Task: estimate the HSE06 hybrid DFT result for Ba₈As₅H in I-4, No. 82.
Answer: calculated direct gap Eg^dir 1.90 eV

Q: What does r2SCAN+U+rVV10 give for 2H-YCuO₂ in P6₃/mmc, No. 194?
A: The ρ_calc is 5.03 g/cm^3 and the formation energy ΔEcp relative to the most competing phases is 25 meV atom⁻¹.

Task: estimate the r2SCAN meta-GGA result for NbVCr in Imma.
Answer: bulk modulus 200 GPa

Task: estimate the r2SCAN meta-GGA result for La4Pd3Pb4 in R3.
Answer: ΔHf -0.64 eV/atom

Task: estimate the HSE06 hybrid DFT result for LiSbSe₂ in R-3m, No. 166.
Answer: calculated energy gap 1.07 eV

Q: What does r2SCAN+rVV10 give for Y2SeS2 in Immm?
A: The ΔHf is -2.34 eV/atom.

Q: What does r2SCAN+rVV10 give for BiIn₂Se₄I in Pnma, No. 62?
A: The ρ_calc is 6.19 g/cm^3, the formation energy ΔEcp relative to the most competing phases is -1 meV atom⁻¹ and the energy of cohesion is 3.12 eV/atom.

Q: What does derived from r2SCAN and from the RPA on the volume (on r2SCAN's orbitals) give for LiAg₃O₂ in Ibam, No. 72?
A: The decrease in size with the random phase approximation is -0.5 %.

Task: estimate the r2SCAN+U result for NiGaO₃ in P-1, No. 2.
Answer: rigidity modulus 97 GPa and elastic modulus 252 GPa

Task: estimate the r2SCAN's harmonic phonons result for layered LiNbO₂.
Answer: ΔEg(ZPR) at fixed lattice constants with r²SCAN phonons -254 meV and ΔEg(300 K) at fixed lattice parameters with r2SCAN phonons -325 meV

Task: estimate the r2SCAN meta-GGA result for Cs₂WBr₆ in I4/mmm, No. 139.
Answer: V/N 35.6 Å3/atom
Experimentally, Cs2WBr6 (Fm-3m) has a volume of 34.34 Å³/atom (diffraction).

Task: estimate the r2SCAN meta-GGA result for BaSrMo₂O₆ (211) in Fm-3m, No. 225.
Answer: electron work function 3.45 eV